Calculated properties

tetragonal Ga3P2Sb [I-4m2] by r2SCAN => volume 23 Å³/atom
orthorhombic potassium indium hydride (KInH2) [Cmcm] by HSE06 (remark: doubtful: two programs disagree under PBEsol) => volume 22 Å³/atom
monoclinic magnesium tantalum nitride (Mg2TaN3) [C2/c] by r2SCAN => lowest optical phonon at the zone centre (negative if imaginary) 118.5 cm⁻¹, mean lattice thermal conductivity at 300 K 22.75 W/(m K), mean lattice thermal conductivity at 300 K with a single isotope of each element 22.95 W/(m K)
tetragonal Ba2Mg intermetallic [I4/mmm] by PBEsol+D3+SOC => computed band gap 0.0 eV
cubic Ti6PtIn intermetallic [Pm-3] by HSE06 => computed band gap 0.0 eV
orthorhombic yttrium indium oxide, at 4.5 GPa by PBEsol (remark: without LO-TO splitting) => highest zone-center phonon frequency 632 cm-1; vs measured: YInO3 (P63cm) at ambient pressure: highest zone-centre phonon 611 cm⁻¹ (powder, 295 K, Raman)
Sc3CoPd2Ag3Zn3 [Imm2] by r2SCAN+rVV10 (remark: doubtful: it includes the strain energy of another functional's geometry) => formation energy -0.4 eV/atom
monoclinic potassium thallium lead iodide (KTlPbI4) [Cm] by r2SCAN+rVV10 => mean electron effective mass 0.43 m_e